Computed values

Task: estimate the DFT-r2SCAN result for cubic Al₂Pb [#225].
Answer: formation energy per atom 0.5 eV per atom

Task: estimate the SCAN result for monoclinic Sr₂ScTaO₆ [#12] (remark: doubtful: it includes the strain energy of another functional's geometry).
Answer: formation energy per atom -3.5 eV per atom

Q: What does DFT-PBEsol give for trigonal Ti₂SiGe₃ [#156]?
A: The formation energy per atom is 0.4 eV per atom.

Q: What does DFT-PBEsol give for hexagonal TiGe [#194] (initial structure: NiAs type)?
A: The formation energy per atom is -0.5 eV per atom.

Q: What does DFT-r2SCAN give for orthorhombic IrNiSi [#38] (remark: doubtful: it includes the strain energy of another functional's geometry)?
A: The formation energy per atom is -0.5 eV per atom.

Q: What does MACE-MPA-0 (machine-learned potential) give for rhombohedral MgTiO₃ [#160]?
A: The formation energy per atom is -2.8 eV per atom.
In the lab, MgTiO3 (trigonal, R-3) shows a formation enthalpy of -1572.6 kJ/mol (298 K).

Task: estimate the rSCAN result for hexagonal MoReTe₄ [#187] (remark: doubtful: it includes the strain energy of another functional's geometry).
Answer: formation energy per atom -0.1 eV per atom

Q: What does DFT-r2SCAN give for trigonal SnGeS₂Se₂ [#156] (remark: doubtful: it includes the strain energy of another functional's geometry)?
A: The formation energy per atom is -0.3 eV per atom.

Task: estimate the DFT-PBEsol result for orthorhombic SrPbHfTiO₆ [#47] (remark: doubtful: it includes the strain energy of another functional's geometry).
Answer: formation energy per atom -2.9 eV per atom

Task: estimate the rev-vdW-DF2 result for SnZrSSe3 [Pm] (remark: doubtful: it includes the strain energy of another functional's geometry).
Answer: formation energy per atom -0.8 eV per atom

Task: estimate the DFT-r2SCAN result for tetragonal BaPd₂P₂ [#123].
Answer: formation energy per atom -0.9 eV per atom

Q: What does PBE+rVV10L give for TaNbN2 [P-6m2]?
A: The formation energy per atom is -1.2 eV per atom.

Q: What does DFT-PBE give for monoclinic VTi₂NiSi₄ [#6]?
A: The formation energy per atom is -0.5 eV per atom.

Q: What does SevenNet-0 (machine-learned potential) give for tetragonal CaCuS₂ [#123]?
A: The formation energy per atom is -1.0 eV per atom.

Q: What does PW91 give for rhombohedral SrMgS₂ [#166]?
A: The formation energy per atom is -1.8 eV per atom.

Task: estimate the DFT-PBEsol result for trigonal HgZnSe₂ [#156].
Answer: formation energy per atom -0.4 eV per atom

Q: What does revPBE give for trigonal MgCdSn₄O₆ [#156]?
A: The formation energy per atom is -1.1 eV per atom.

Task: estimate the SevenNet-l3i5 (machine-learned potential) result for rhombohedral ScBi₂AlO₆ [#146].
Answer: formation energy per atom -2.1 eV per atom

Q: What does MACE-MPA-0 (machine-learned potential) give for double perovskite Ba₂ScNbO₆?
A: The formation energy per atom is -3.2 eV per atom.

Task: estimate the DFT-PBE result for orthorhombic Sn₂TeSe [#26] (remark: doubtful: it includes the strain energy of another functional's geometry).
Answer: formation energy per atom -0.3 eV per atom

Task: estimate the DFT-PBE result for rhombohedral Ca₃Co₆NiB₂ [#166].
Answer: formation energy per atom -0.1 eV per atom

Q: What does DFT-PBE give for CrMoB4 [P-6m2]?
A: The formation energy per atom is -0.4 eV per atom.

Q: What does DFT-PBE give for orthorhombic MgTi₂O₅ [#36]?
A: The formation energy per atom is -3.0 eV per atom.
In the lab, MgTi2O5 (Cmcm) shows a formation enthalpy of -2509 kJ/mol, or -3.251 eV/atom (298 K, NIST-JANAF thermochemical tables).

Task: estimate the DFT-r2SCAN result for HfTi3Si2Ge2 [Pm] (remark: doubtful: it includes the strain energy of another functional's geometry).
Answer: formation energy per atom -0.7 eV per atom

Task: estimate the SCAN result for zinc-blende SiGe (remark: doubtful: it includes the strain energy of another functional's geometry).
Answer: formation energy per atom 0.0 eV per atom

Task: estimate the revPBE+D3(BJ) result for In3P2Sb [P3m1].
Answer: formation energy per atom 0.0 eV per atom

Task: estimate the rev-vdW-DF2 result for trigonal TiTeSe [#156].
Answer: formation energy per atom -0.9 eV per atom

Task: estimate the DFT-PBE result for monoclinic Fe₇Co [#10].
Answer: formation energy per atom 0.0 eV per atom

Task: estimate the DFT (LDA) result for Al2InGaO6 [P-6m2].
Answer: formation energy per atom -2.3 eV per atom

Task: estimate the PW91 result for SrYCoO4 [Cmcm] (Amm2 order with 78% unlike pairs) (remark: doubtful: it includes the strain energy of another functional's geometry).
Answer: formation energy per atom -2.5 eV per atom

Q: What does DFT-PBE give for SrMgCuSb2 [P3m1]?
A: The formation energy per atom is -0.4 eV per atom.

Task: estimate the PET-OMat-S (machine-learned potential) result for orthorhombic La₂ScTa [#25].
Answer: formation energy per atom 0.4 eV per atom